DFT results

## lanthanum rhodium telluride La3RhTe2 in I4/mmm
r2SCAN+rVV10 results
worst-axis ρ_0λ: 56.3 ×10⁻¹⁶ Ω m²

## Nb2Si2O12S in Cc
r²SCAN results
ΔH_f: -2.56 eV atom⁻¹

## zirconium tin sulfide ZrSnS4 in C2/m, 119Sn Mössbauer resonance
r2SCAN+rVV10 results
isomer shift (IS) at the Sn site relative to CaSnO3 or SnO2: 1.08 mm/s
nuclear quadrupole splitting of Sn: -0.42 mm/s
EFG tensor eigenvalue V_zz for Sn: 5.06 ×10²¹ V/m²
asymmetry parameter of the electric field gradient at Sn: 0.15

## KMo2O2(PO4)(P2O7) in C2/c
r2SCAN+U results
bulk modulus: 37 GPa

## TlIO4 in I41/a
r²SCAN results
energy offset between the first and second valence bands: 0.14 eV

## orthorhombic ZrCaO3 in Pnma
r²SCAN results
shear elastic modulus: 93.6 GPa
E: 236 GPa
Poisson coefficient: 0.26
density: 4.62 g/cm³
B: 163 GPa
Ranganathan–Ostoja-Starzewski anisotropy index: 0.05
lab value: Young's modulus = 180 GPa (ceramic), density = 4.621 g/cm³ (perovskite type, X-ray cell volume), bulk modulus = 154 GPa (high-pressure diffraction)

## YbRhCu intermetallic in Imma
r²SCAN results
5d orbital population per Yb atom (occupied states): 2.0
occupied Yb 5d band center relative to the Fermi level: -2.78 eV
4f orbital population per Yb atom (occupied states): 13.6
occupied Yb 4f band center relative to the Fermi level: -0.70 eV
4d orbital population per Rh atom (occupied states): 8.4
occupied Rh 4d band center relative to the Fermi level: -2.26 eV

## copper manganese germanide Cu2MnGe in P4/mmm
r²SCAN results
volume per atom: 13.0 Å^3/atom